First-principles data

In experiments on ZrSi (Cmcm), the volume is 17.49 Å³/atom (diffraction). Within PBE, beta-zirconium monosilicide in Cmcm is found to have an average volume per atom of 18 Å³ per atom. the S impurity in Al₂₄Ga₂₄N₄₈ was studied in VASP (PBEsol, Makov-Payne), where its (+/−) transition level depth equals -0.747 eV, its effective correlation energy U_eff equals 1.58 eV and its optical ionisation energy (E_opt) equals -0.180 eV. Mg4Cu3Bi4 in P-4m2 was studied in r2SCAN, where its average volume per atom equals 23 Å³ per atom. Within PBE, Sr₂Ir₂Al in C2/c is found to have a crystal density of 8.30 g/cm^3, an energy above the lowest-energy combination of other phases of 19 meV atom⁻¹, an atomisation energy per atom of 4.73 eV atom⁻¹ and a DOS(EF) of 0.46 per eV per atom. Within r2SCAN, Zr2ON2 in Ibca is found to have a calculated energy band gap of 2.0 eV. Within r²SCAN+rVV10, a (10-12)-oriented CaCuAs surface in P6₃/mmc is found to have an IP of 3.4 eV. Within HSE06, Sr₂SiSe₄ in Pnma is found to have a calculated energy band gap of 3.4 eV. When CaMgSi (Pnma) is measured, the volume is 22.68 Å³/atom (100 K, diffraction). Within r2SCAN, CaMgSi in Pnma is found to have an average volume per atom of 23 Å³ per atom. Sr₂FeSnO₆ in P4/mmm was studied in r²SCAN+U, where its E_form equals -2.4 eV atom⁻¹. the Σ5(310) grain boundary in nickel with segregated hafnium was studied in PBE, where its work of separation per unit area equals 4.41 J m⁻², its ΔE_seg equals -1.83 eV per solute, its strengthening/embrittling energy (positive if embrittling) equals -1.04 eV per solute and its segregation energy E_seg of the most weakly bound solute atom equals -1.83 eV. MoS₂ with 10^17 niobium dopant atoms per cubic centimetre, synthesized at 700 °C with the anion share set to 0.6 was studied in VASP (PBEsol) (remark: an upper limit), where its log10 of the compensating charge concentration in cm⁻³ equals 12. A neutral O vacancy in BeCrO4 in I-4 (O-rich) was studied in r²SCAN+U, where its energy of formation equals 3.5 eV. Within VASP (HSE06 single points, Freysoldt), fourfold vacancy beside Al in HfO2 at Δμ(O) = −3 eV is found to have a thermodynamic trap depth for the first electron of 1.71 eV, an E_relax for the first trapped electron of 1.40 eV and an effective correlation energy U_eff of 0.250 eV. Si: the Si(001) surface with 3 F added, structure 4ed240 was studied in r2SCAN, where its total energy change from the initial state equals -1.38 eV. Within HSE06+D3, Cu₂IBr in P4/nmm is found to have a calculated direct band gap of 2.52 eV, a crystal density of 6.09 g/cm^3 and an energy above the lowest-energy combination of other phases of 25 meV atom⁻¹. The (001) surface of BaPbP in P4/nmm was studied in r2SCAN, where its work function equals 3.0 eV. Within r²SCAN+rVV10, Na₂In₂SnO₆ in C2/m is found to have an E_form of -1.9 eV atom⁻¹. Within r2SCAN, sodium tetrafluoroantimonate in Cmm2 is found to have a magnetic moment of 0.0 μB per atom. When Ac2O3 (P-3m1) is measured, the density is 9.19 g/cm³ (hexagonal La2O3 type, X-ray diffraction). Ac2O3 in P-3m1 was studied in r2SCAN, where its crystal density equals 9.09 g/cm^3, its energy above the lowest-energy combination of other phases equals -464 meV atom⁻¹ and its atomisation energy per atom equals 6.71 eV atom⁻¹. When La2Ti2O7 (monoclinic perovskite, P21) is measured, the band gap is 3.8 eV. lanthanum dititanate in Cmc2₁ was studied in r2SCAN, where its calculated energy band gap equals 3.3 eV. a (110)-oriented B2 LaZn surface was studied in PBE, where its specific surface energy equals 0.8 J m⁻². A neutral oxygen-site vacancy in rocksalt cobalt(II) oxide in Fm-3m was studied in r²SCAN+U, where its total magnetic moment change ΔM upon vacancy formation equals 0.00 μB. La₃Y in Pm-3m was studied in PBE, where its average volume per atom equals 36 Å³ per atom. the SnHBrI(CH₃) model was studied in Quantum ESPRESSO (B86bPBE-XDM), where its lattice energy E_latt equals 79.4 kJ/mol and its volume per mole of formula units equals 89.8 cm³/mol. K3VO4 in Pnma was studied in the Bethe-Salpeter equation (on r²SCAN's bands), where its S1 exciton binding energy (BSE) equals 2.943 eV, its splitting between the lowest singlet and the first non-dark singlet equals 327 meV and its E(S1) − E(T1) equals 344.9 meV. TiSi₂O₆ in C2/c was studied in HSE06, where its calculated direct band gap equals 5.26 eV. Experimentally, MgSiO3 (enstatite, Pbca) has a formation enthalpy of -1550 kJ/mol (298 K). magnesium metasilicate in P-1 was studied in r2SCAN, where its E_form equals -3.0 eV atom⁻¹. Within r²SCAN+rVV10, ZnTeO₄ in P2₁/c is found to have an average volume per atom of 11 Å³ per atom. Within PBE, a (111)-oriented Li₂PtAl surface in F-43m is found to have a specific surface energy of 0.8 J m⁻². YPd₃B in Pm-3m was studied in r²SCAN+rVV10, where its calculated energy band gap equals 0.0 eV. Within our DFT code (PBEsol), Ru: the Ru(0001) surface with 1 Cl, 1 O and 2 H added, structure 6dd0ca is found to have a total energy change from the initial state of -0.15 eV. The (001) surface of LaNb4 in P4/nmm was studied in PBE, where its specific surface energy equals 0.5 J m⁻².